First-principles data

crystal & space group & theory & result & experiment \\
\hline
B3H12Sc & No. 226 & r2SCANh & computed E_g (direct) 4.76 eV; density 1.05 g cm⁻³; ΔE vs. competing phases -47 meV per atom & - \\
antiperovskite Mg3NSb & - & HSE & computed E_g (direct) 1.56 eV; computed E_gap with SO coupling 1.25 eV & Mg3NSb (Pm-3m): smallest direct gap = 1.3 eV (film, 295 K, optical absorption onset) \\
ZnAlGeN3 & Pna21 & r²SCAN & computed E_g (direct) 2.90 eV & - \\
Cl10Mn3Te & No. 34 & HSE & computed E_g (direct) 2.85 eV & - \\
AgAs2Au2Cs3 & No. 12 & HSE & computed E_g (direct) 1.85 eV & - \\
AuCaCo2Cu2Ge2O12 & No. 48 & HSE & computed E_g (direct) 1.85 eV; density 7.22 g cm⁻³ & - \\
CuFeO5Sc2 & No. 187 & r2SCANh & computed E_g (direct) 1.67 eV; density 4.48 g cm⁻³; ΔE vs. competing phases 19 meV per atom & - \\
InScSe3 & No. 156 & r2SCAN+rVV10 & computed E_g (direct) 1.32 eV & - \\
AlInNiO4 & No. 17 & r2SCAN+U & computed E_g (direct) 2.64 eV & - \\
HgSiI2F6 & P-1 & HSE & computed E_g (direct) 3.12 eV; computed E_gap with SO coupling 2.84 eV & - \\
CdMg5O6 & No. 12 & HSE & computed E_g (direct) 5.01 eV & - \\
IrO5P2 & No. 1 & r2SCAN+rVV10 & computed E_g (direct) 0.95 eV & - \\
Ca6Si4Zr & No. 215 & HSE & computed E_g (direct) 1.44 eV & - \\
Mg3(BO3)(CO3)(OH) & No. 4 & HSE & computed E_g (direct) 7.07 eV; density 2.91 g cm⁻³; ΔE vs. competing phases 33 meV per atom & - \\
CoInO3 & Cmcm & HSE & computed E_g (direct) 2.36 eV & - \\
Cl6Li2Tc & No. 162 & HSE & computed E_g (direct) 2.81 eV & - \\
BaHfLaO6Y & No. 4 & HSE & computed E_g (direct) 5.98 eV; computed E_gap with SO coupling 5.95 eV & - \\
CaLaMgO6Ta & No. 2 & r²SCAN & computed E_g (direct) 4.66 eV & - \\
Ti2SiO6 & P42/mnm & r2SCAN+U & computed E_g (direct) 2.04 eV & - \\
F6O11P4Zr2 & No. 12 & HSE & computed E_g (direct) 6.16 eV & - \\
NbO4Zr & No. 12 & HSE & computed E_g (direct) 1.69 eV; computed E_gap with SO coupling 1.39 eV & - \\
Bi2Ga4O10 & No. 62 & r2SCAN+rVV10 & computed E_g (direct) 3.03 eV & - \\
BiFeO5Si & No. 15 & HSE & computed E_g (direct) 3.57 eV; computed E_gap with SO coupling 3.55 eV; density 6.50 g cm⁻³; ΔE vs. competing phases 65 meV per atom & - \\
AlBe2Ge2N5 & No. 4 & r²SCAN & computed E_g (direct) 3.80 eV & - \\